Computed values

Crystal  Space group  Case  observed  Theory  Remark  E_form [eV/atom]
TaTi2NbO8  Pmmm  -  -  DFT-PBEsol  doubtful  -2.92
trigonal Ba3SrTa2O9  P-3m1, no. 164  -  -  DFT-PBE  -  -2.96
monoclinic Hf4AuZn  C2/m, no. 12  -  -  PW91  -  -0.31
tetragonal sodium tetraselenophosphate (Na3PSe4)  P-42_1c, no. 114  -  -  MS2  doubtful: it includes the strain energy of another functional's geometry  -0.83
orthorhombic CuPdSn8  C222, no. 21  -  -  BLYP  -  0.08
triclinic SrCaMg2O8  P-1, no. 2  -  -  DFT-PBE  doubtful: it includes the strain energy of another functional's geometry  -1.78
high-temperature tetragonal niobyl phosphate  -  -  -  DFT-PBE  -  -2.47
monoclinic zirconium trisulphide (ZrS3)  P2_1/m, no. 11  -  formation enthalpy = -619.8 kJ/mol (powder, assessed value from Chemical Thermodynamics of Zirconium)  DFT-PBE  doubtful: it includes the strain energy of another functional's geometry  -1.26
triclinic HfZrTi6O16  P1, no. 1  -  -  DFT (LDA)  doubtful: it includes the strain energy of another functional's geometry  -3.46
trigonal TaNbC  P31m, no. 157  -  -  LAK  doubtful: it includes the strain energy of another functional's geometry  -0.62
monoclinic In2Ga3AlSb6  Cm, no. 8  -  -  r2SCAN+rVV10  doubtful: it includes the strain energy of another functional's geometry  -0.18
tetragonal CuMg2GaS4  I-42m, no. 121  -  -  DFT-PBEsol  -  -0.99
rocksalt zirconium(III) nitride  Fm-3m, no. 225  -  formation enthalpy = -368.2 kJ/mol, or -1.908 eV/atom (cubic, 298 K)  DFT-PBE  -  -1.76
Ta3N5  Cmcm  -  formation enthalpy = -849.8 kJ/mol (powder, high-temperature oxide melt drop solution calorimetry)  DFT-PBEsol  -  -1.17
hexagonal Mg10CdPb  P-62m, no. 189  -  -  DFT (LDA)  doubtful: it includes the strain energy of another functional's geometry  -0.05
orthorhombic Ni2SiGe  Pmc2_1, no. 26  -  -  DFT-PBEsol  -  -0.45
monoclinic Hf2Sn2Se3S5  Cm, no. 8  -  -  PBE+D3(BJ)  -  -0.98
monoclinic Sn2PbSiGe4  Pm, no. 6  -  -  DFT-r2SCAN  -  0.15
orthorhombic GeSiO4  Cmmm, no. 65  -  -  DFT-r2SCAN  -  -2.33
orthorhombic PdAuSn8  C222, no. 21  -  -  DFT (LDA)  doubtful: it includes the strain energy of another functional's geometry  -0.18
Sn2CGe  R3m  -  -  PBE+D3(BJ)  doubtful: it includes the strain energy of another functional's geometry  0.63
monoclinic PdNb2S3Se3  Cm, no. 8  -  -  rev-vdW-DF2  -  -0.86
SnGe  F-43m  -  -  PET-OMAD-S (machine-learned potential)  -  0.03
stishovite (silicon(IV) oxide)  -  -  formation enthalpy = -874.4 kJ/mol (stishovite, 298 K)  DFT-PBEsol  -  -2.81
Hf3ZrC2Si2  Pm  -  -  DFT-r2SCAN  -  -0.45
Ag5CuSn6  R-3  -  -  optB88-vdW  doubtful: it includes the strain energy of another functional's geometry  0.03
monoclinic Ta3Nb2  C2/m, no. 12  -  -  DFT-PBE  doubtful: it includes the strain energy of another functional's geometry  0.04
tetragonal In3AsP2  P4mm, no. 99  -  -  PET-OMat-S (machine-learned potential)  -  -0.02
orthorhombic TaWMo2  Cmm2, no. 35  -  -  DFT-PBE  -  -0.06
orthorhombic iron(III) oxychloride (FeOCl)  Pmmn, no. 59  -  formation enthalpy = -414.2 kJ/mol (powder, 298 K, calorimetry)  optB88-vdW  not the ground state  -1.21
trigonal PbTiCl3I3  P3, no. 143  two-dimensional (2D) nanosheet, 1-layer  -  DFT (LDA)  -  -1.30
monoclinic BaPbSO5  Cm, no. 8  -  -  PW91  -  -1.84